{"compound": "Co2Ni2BeB4", "space_group": "Immm", "method": "r²SCAN", "largest atomic moment [μB]": 0.67, "magnetisation [T]": 0.00, "size of the spin polarisation at Fermi level [%]": 0.0, "lead of parallel spins over the best other order [meV per magnetic atom]": -5}
{"compound": "TiSCl", "space_group": "Pmmn", "method": "HSE06+D3", "largest atomic moment [μB]": 0.75, "magnetisation [T]": 0.00}
{"compound": "Li2Cu2CoO5", "space_group": "C2/m, no. 12", "method": "r2SCAN+U", "largest atomic moment [μB]": 0.85, "size of the spin polarisation at Fermi level [%]": 98}
{"compound": "BaCr2As2", "space_group": "I4/mmm, no. 139", "method": "r²SCAN", "largest atomic moment [μB]": 3.17, "magnetisation [T]": 0.00, "size of the spin polarisation at Fermi level [%]": 0.0, "lead of parallel spins over the best other order [meV per magnetic atom]": -134, "measured": "ordered moment = 1.88 μB (ThCr2Si2 type tetragonal, for Cr, 2 K, powder neutron diffraction)"}
{"compound": "Co2V2O7", "space_group": "P21/c, no. 14", "method": "r2SCAN+U", "largest atomic moment [μB]": 2.59, "magnetisation [T]": 0.00, "lead of parallel spins over the best other order [meV per magnetic atom]": -3}
{"compound": "CaAuSi", "space_group": "P63/mmc", "method": "r²SCAN", "largest atomic moment [μB]": 0.09, "magnetisation [T]": 0.05, "size of the spin polarisation at Fermi level [%]": 13, "lead of parallel spins over the best other order [meV per magnetic atom]": 6}
{"compound": "ScFeIr6", "space_group": "P4/mmm, no. 123", "method": "r²SCAN", "largest atomic moment [μB]": 3.24, "magnetisation [T]": 0.00, "size of the spin polarisation at Fermi level [%]": 0.0, "lead of parallel spins over the best other order [meV per magnetic atom]": -45.1}
{"compound": "MoFe2B4", "space_group": "Immm, no. 71", "method": "r²SCAN", "largest atomic moment [μB]": 1.92, "magnetisation [T]": 0.00, "size of the spin polarisation at Fermi level [%]": 0.0, "lead of parallel spins over the best other order [meV per magnetic atom]": -86}